Calculated properties

crystal  space group  expt.  method  cell volume per atom [Å3/atom]
orthorhombic Cu3K3S7Th2  Cmcm  Cu3K3S7Th2 (Pbcn): volume 23.32 Å³/atom (273 K, diffraction)  BLYP  26
delafossite CuInO2  R-3m  volume 13.60 Å³/atom (diffraction)  hybrid DFT (HSE06)  14
spinel CdCr2S4  Fd-3m  volume 19.05 Å³/atom (diffraction)  BLYP  21
cubic HoIr  Pm-3m  volume 19.36 Å³/atom (diffraction)  hybrid DFT (HSE06)  19
tetragonal Cl3CsIn  I4/m  -  DFT (r2SCAN)  32
eta-Ni2OTi4  -  volume 12.98 Å³/atom (diffraction)  r2SCAN0  13
tetragonal CdI6Tl4  P4/mnc  volume 37.16 Å³/atom (293 K, diffraction)  DFT (r2SCAN)  39
Be3Al2Si6O18  P6/mcc  volume 11.63 Å³/atom (diffraction)  revPBE+D3  12